Simulation summary

- GeSe2 (germanium diselenide) (P-3m1): rVV10 volume per atom 23.5 Å3/atom
- MoO2 (Fm-3m): PBEsol volume per atom 9.8 Å3/atom; vs experiment: MoO2 (P21/c): volume = 10.96 Å³/atom (diffraction)
- AlIn2GaN4 (Cm): PET-MAD-S 1.6+D3(BJ) (machine-learned potential) volume per atom 13.0 Å3/atom
- ordered Mg0.75Zn0.25O (Cmmm): r2SCAN volume per atom 9.4 Å3/atom
- CsScMo2O8 (cesium scandium molybdate) (P-3m1), +0.5% uniaxial strain along [1-100]: PBE volume per atom 21.0 Å3/atom
- CdNa (Pmmn), +1.2% uniaxial strain along [100]: MACE-MPA-0 (machine-learned potential) (remark: doubtful: it relaxed to a cell whose proportions differ from the given one's by over 8%) volume per atom 26.5 Å3/atom
- AlBiO3 (P6_3/mmc): PBEsol volume per atom 12.8 Å3/atom
- Ag3Cu3GaSb (R3m): PBE volume per atom 16.8 Å3/atom
- AlIn2N3 (P-3m1), at 8 GPa: PET-OMat-S (machine-learned potential) volume per atom 11.0 Å3/atom
- δ-WN (P-6m2), +1.6% uniaxial strain along [1-100]: r2SCAN volume per atom 10.3 Å3/atom; vs experiment: unstrained WN (P-6m2): volume = 10.23 Å³/atom (diffraction)
- ordered HgSe0.5Te0.5 (P-4m2): PBEsol volume per atom 31.8 Å3/atom
- As3Br3Te2W4 (Pm): PBE+D3(BJ) volume per atom 21.8 Å3/atom